HSE06 hybrid DFT predicts that Zn2RuGa3 (space group R-3m) has a DOS within ~0.2 eV of E_F of 0.208 states/eV per atom.
HSE06 hybrid DFT gives Ba3FeBi2O9 (space group P-3m1) (at 1.5 GPa) a DOS within ~0.4 eV of E_F of 0.060 states/eV per atom, an electron spin polarization in an energy window around E_F of -38.20 % and a largest local magnetic moment (spin contribution) of 4.107 Bohr magnetons.
r2SCAN meta-GGA predicts that MnFe₇N₂ (space group I4/mmm, No. 139) (remark: not the ground state; doubtful: two programs disagree under PBEsol) has an atomic volume of 11.1 Å3/atom.
In experiments on unstrained Zn2GeO4 (R-3), the highest zone-centre phonon is 802 cm⁻¹ (micro-Raman). r2SCAN meta-GGA predicts that Zn2GeO4 (space group Imma) (on the lattice of Zn2SiO4) (remark: without LO-TO splitting) has an ω_max(Γ) of 834 cm-1.
r2SCAN+D3(BJ)-ATM gives MoAl (space group Fd3̄m, No. 227) a DOS within ~0.2 eV of E_F of 0.245 states/eV per atom.
vdW-DF-cx gives MoNb3C2N2 (space group P3m1) (remark: doubtful: it includes the strain energy of another functional's geometry) a formation enthalpy of -0.89 eV atom⁻¹.
DFT (PBEsol) gives Cs₄H₄TeS₃ (space group Cm, No. 8) an incompressibility of 15 GPa.
DFT (PBEsol) gives Ca₂PtNi₃ (space group R3̄m, No. 166) a DOS within ~0.2 eV of E_F of 0.869 states/eV per atom, a Voigt–Reuss–Hill shear modulus of 53.83 GPa, a VRH-averaged elastic modulus E of 140.2 GPa, a second-order elastic constant C11 of 185.0 GPa, a second-order elastic constant C12 of 77.77 GPa and a second-order elastic constant C13 of 82.68 GPa.
HSE06 hybrid DFT predicts that BaIrPdO₆ (space group P312, No. 149) (-1.6% biaxial strain parallel to (0001)) has an atomic volume of 14.8 Å3/atom.
r2SCAN meta-GGA predicts that ordered SnS₀.₄Se₀.₄Te₀.₂ (space group R3m, No. 160) (+1.2% biaxial strain parallel to (101̄0)) has a strain energy of 1.236 meV atom⁻¹ and a mean in-plane stress (negative in compression) of 0.550 GPa.
rVV10 gives HfZrPtTe₅S (space group Cm, No. 8) an atomic volume of 29.0 Å3/atom.
MACE-MPA-0 (machine-learned potential) gives AgAlSO₅ (space group C2/c, No. 15) a Voigt–Reuss–Hill shear modulus of 19.62 GPa, a VRH-averaged elastic modulus E of 54.15 GPa, a Poisson's ratio from the Hill-averaged bulk and shear moduli of 0.380, a longitudinal sound velocity v_l (polycrystalline) of 4.849 km/s, a transverse elastic wave velocity in the polycrystal of 2.134 km/s and a Debye temperature (elastic) of 314.2 K.
r2SCAN meta-GGA gives Rb2FeIr3As4 (space group C222) a formation enthalpy of -0.47 eV atom⁻¹.
rVV10 gives Sn2S3Te (space group P-3m1) (+1% biaxial strain in the (0001) plane, other dimensions held) a strain energy of 2.012 meV atom⁻¹ and a mean in-plane stress (negative in compression) of 1.204 GPa.
r2SCAN+rVV10 gives TaHfS3Se (space group P3m1) an atomic volume of 21.5 Å3/atom.
HSE06 hybrid DFT gives FeCuN (space group P4/nmm, No. 129) (pressure: 12 GPa) an atomic volume of 10.1 Å3/atom.
r2SCAN meta-GGA gives Zr₃MoRu₂ (space group P4/mmm, No. 123) a lowest zone-center optical phonon frequency (negative if imaginary) of 84.69 cm-1.
PET-MAD-S 1.6 (machine-learned potential) gives Ba₃NF₃ (space group Pm3̄m, No. 221) a formation enthalpy of -2.84 eV atom⁻¹.
Measurements on RuTe2 (Pa-3) at ambient pressure find a volume of 21.75 Å³/atom (diffraction). DFT (PBEsol) gives RuTe2 (space group Pa-3) (at 3 GPa) an atomic volume of 21.4 Å3/atom.
PET-OMat-S (machine-learned potential) gives BaSn₂O₃ (space group C2/c, No. 15) a Voigt–Reuss–Hill shear modulus of 15.93 GPa, a VRH-averaged elastic modulus E of 42.15 GPa, a Poisson's ratio from the Hill-averaged bulk and shear moduli of 0.323, a longitudinal sound velocity v_l (polycrystalline) of 3.361 km/s, a transverse elastic wave velocity in the polycrystal of 1.720 km/s and a Debye temperature (elastic) of 205.6 K.
PET-OMat-S (machine-learned potential) gives LiCa2AgBr6 (space group R3) (+4.5% uniaxial strain along [1-100], other dimensions held) (remark: without LO-TO splitting) an ω_max(Γ) of 204 cm-1.
DFT (PBEsol) predicts that Fe₂Pt₂Al (space group C2/m, No. 12) has an a-axis length of 8.242 Å, a length of lattice vector b of 3.738 Å, a c-axis length of 5.772 Å, a volumetric mass density of 13.15 g/cm3, a mean nearest-neighbour distance of 2.564 Å and an average distance between Al and its 12 nearest neighbours of 2.664 Å.
HSE06 hybrid DFT predicts that In₄GeS₃ (space group I4/mmm, No. 139) has a second-order elastic constant C33 of 126.7 GPa, a second-order elastic constant C44 of 32.00 GPa, a Poisson's ratio from the Hill-averaged bulk and shear moduli of 0.273, a longitudinal sound velocity v_l (polycrystalline) of 4.389 km/s, a transverse elastic wave velocity in the polycrystal of 2.454 km/s and a Debye temperature (elastic) of 289.8 K.
MACE-MPA-0 (machine-learned potential) gives MgLaCd₂ (space group Fm3̄m, No. 225) a formation enthalpy of -0.35 eV atom⁻¹.
HISS gives MgZr₃N (space group Pmmm, No. 47) ((100) plane strained biaxially by -3.6%, remaining dimensions unchanged) a calculated energy band gap of 0.00 eV.
Stillinger-Weber (force field) predicts that ordered HgS₀.₅Se₀.₂₅Te₀.₂₅ (space group I4̄, No. 82) (remark: without LO-TO splitting) has an ω_max(Γ) of 338 cm-1.
AM05 predicts that ZnMnSn (space group P4/nmm) (remark: not the ground state) has an atomic volume of 16.4 Å3/atom.
Measurements on Bi2WO6 (Pca21) at ambient pressure find a volume of 13.55 Å³/atom (diffraction). r2SCAN meta-GGA gives bismuth tungstate (space group Aea2, No. 41) (pressure: 8 GPa) an atomic volume of 12.8 Å3/atom.
HSE12s gives Au₂SnSb (space group R3̄m, No. 166) a second-order elastic constant C13 of 78.20 GPa, a second-order elastic constant C33 of 91.20 GPa, a second-order elastic constant C44 of 36.73 GPa, a Poisson's ratio from the Hill-averaged bulk and shear moduli of 0.406, a longitudinal sound velocity v_l (polycrystalline) of 3.032 km/s and a transverse elastic wave velocity in the polycrystal of 1.209 km/s.
DFT-LDA gives TaNb2Te6H3 (space group Cm) a formation enthalpy of -0.56 eV atom⁻¹.
DFT (PBEsol) predicts that In₄LiI₅ (space group R3̄m, No. 166) (remark: without LO-TO splitting) has an ω_max(Γ) of 212 cm-1.
DFT (PBEsol) gives Mg4ZnS4Te (space group I-4) an atomic volume of 23.6 Å3/atom.